Q: What does HSE06 hybrid DFT give for the (110) surface of Mg3BN3 in P4/mmm (10.9 Å film)?
A: The ionization energy is 4.26 eV.

Task: estimate the r2SCAN meta-GGA result for a (110) slab of lithium chloride (LiCl) (thickness of about 12 Å, with substitution of the outermost Li by Ag).
Answer: ionization energy 6.07 eV

Task: estimate the DFT-LDA result for a (11$\bar{2}$0) slab of hexagonal calcium nitride chloride (Ca$_{2}$NCl) in P6$_{3}$/mmc, #194 (9.0 Å thick) (remark: doubtful: the result may owe much to the strain of another method's geometry).
Answer: ionization energy 3.76 eV

Task: estimate the r2SCAN meta-GGA result for the (11$\bar{2}$0) trigonal Ga$_{2}$BP$_{3}$ surface in P3m1, #156 (7.3 Å thick).
Answer: ionization energy 5.60 eV

Task: estimate the HSE06 hybrid DFT result for substitutional S on the Cl site ($\mathrm{S_{Cl}}$) (site 3 of 3) in a sheet of VNICl$_{3}$ (5.56% S-doped) (remark: doubtful).
Answer: ionization energy 7.33 eV

Task: estimate the N12 result for the (100) surface of Cd3Zn2S3Te2 in I-4m2 (8.4 Å film).
Answer: ionization energy 4.98 eV

Task: estimate the HLE16 result for the (110) monoclinic ordered SnS$_{0.2}$Se$_{0.8}$ surface in C2/m, #12 (7.9 Å thick).
Answer: ionization energy 5.57 eV

Task: estimate the GGA-PBEsol result for the (010) surface of Al2Si2O7 in P21/c (9.3 Å film).
Answer: ionization energy 7.81 eV

Task: estimate the r2SCAN+rVV10 result for the (11$\bar{2}$0) rhombohedral CsLi$_{2}$BiBr$_{6}$ surface in R$\bar{3}$, #148 (3.5 Å thick).
Answer: ionization energy 6.75 eV

Q: What does r2SCAN meta-GGA give for the (11$\bar{2}$0) rhombohedral InBiSe$_{2}$ surface in R3m, #160 (6.3 Å thick)?
A: The ionization energy is 4.65 eV.

Task: estimate the r2SCAN meta-GGA result for the (010) orthorhombic KTl$_{2}$Br$_{3}$ surface in Immm, #71 (6.5 Å thick).
Answer: ionization energy 5.66 eV

Q: What does r2SCAN+D3(BJ) give for the (110) monoclinic BaSn$_{2}$O$_{3}$ surface in C2/c, #15 (15.0 Å thick)?
A: The ionization energy is 4.57 eV.

Task: estimate the HSEsol result for the (010) surface of KTlO in C2/m (3.6 Å film).
Answer: ionization energy 4.67 eV

Task: estimate the HSE06 hybrid DFT result for the (010) monoclinic Sr$_{2}$Cu$_{2}$HfSe$_{5}$ surface in C2/m, #12 (4.0 Å thick).
Answer: ionization energy 5.76 eV

Task: estimate the BLYP result for the (001) surface of ScBi3S6 in P21/m (11.0 Å film).
Answer: ionization energy 4.30 eV

Task: estimate the r2SCAN meta-GGA result for the (110) surface of CsPSSe2 in Immm (5.7 Å film).
Answer: ionization energy 5.16 eV

Task: estimate the HISS result for the (11$\bar{2}$0) rhombohedral Tl$_{2}$MnSnCl$_{6}$ surface in R$\bar{3}$, #148 (11.1 Å thick) (remark: not the ground state).
Answer: ionization energy 6.70 eV

Task: estimate the GGA-PBEsol result for the (001) SC16 gallium(III) arsenide surface (10.4 Å thick).
Answer: ionization energy 4.75 eV
Experiment gives GaAs (F-43m) an ionisation energy of 5.58 eV ((001) face, c(4x4) reconstruction, work function plus Fermi level position 0.73 eV).

Q: What does rev-vdW-DF2 give for the (100) surface of ZrSe2 in Pca21 (10.0 Å film)?
A: The ionization energy is 4.43 eV.
Measurements on ZrSe2 (P-3m1) find an ionisation energy of 6.12 eV (single crystal, (001) face, photoemission).

Task: estimate the HSE06 hybrid DFT result for the (11$\bar{2}$0) rhombohedral ordered Rb$_{2}$S$_{0.5}$Se$_{0.5}$ surface in R$\bar{3}$m, #166 (11.0 Å thick).
Answer: ionization energy 3.76 eV

Q: What does DFT-LDA give for the (100) surface of TlHF2 in I4/mcm (14.6 Å film)?
A: The ionization energy is 7.33 eV.

Q: What does HSE06 hybrid DFT give for a (100) slab of monoclinic scandium(III) selenide (Sc$_{2}$Se$_{3}$) in P2$_{1}$/m, #11 (13.0 Å thick)?
A: The ionization energy is 7.10 eV.

Task: estimate the sX-LDA result for a (110) slab of AgBSe$_{2}$ (thickness ≈ 8 Å, indices referred to the ordered cell, Te substituted for the outermost Se).
Answer: ionization energy 5.80 eV

Task: estimate the HISS+SOC result for the (100) monoclinic ordered CuIn$_{0.5}$Ga$_{0.5}$SeTe surface in C2, #5 (5.9 Å thick).
Answer: ionization energy 5.48 eV

Q: What does mBEEF give for the (100) orthorhombic Rb$_{2}$PdSSe surface in Imm2, #44 (7.4 Å thick)?
A: The ionization energy is 2.92 eV.

Q: What does r2SCAN+rVV10 give for the (100) orthorhombic ordered Cd$_{0.5}$Zn$_{0.5}$O surface in Pna2$_{1}$, #33 (14.7 Å thick)?
A: The ionization energy is 5.68 eV.

Q: What does DFT-LDA give for a 2D slab of rhombohedral cadmium(II) bromide (CdBr$_{2}$) in R$\bar{3}$m, #166 (3 monolayers)?
A: The ionization energy is 7.06 eV.

Q: What does GGA-PBEsol give for the (010) surface of Na4TlI5 in Immm (6.6 Å film)?
A: The ionization energy is 5.67 eV.

Q: What does r2SCAN+D3(BJ) give for a sheet of VPO5?
A: The ionization energy is 8.05 eV.

Q: What does HSEsol give for a 2D slab of triclinic ReSTe in P$\bar{1}$, #2 (layer number N = 1)?
A: The ionization energy is 5.55 eV.

Task: estimate the HSE06 hybrid DFT result for the (100) orthorhombic Ag$_{3}$AsSe$_{4}$ surface in Pmn2$_{1}$, #31 (15.9 Å thick).
Answer: ionization energy 5.41 eV

Q: What does HSEsol give for the (010) monoclinic CdGePAs surface in Cc, #9 (4.1 Å thick)?
A: The ionization energy is 5.89 eV.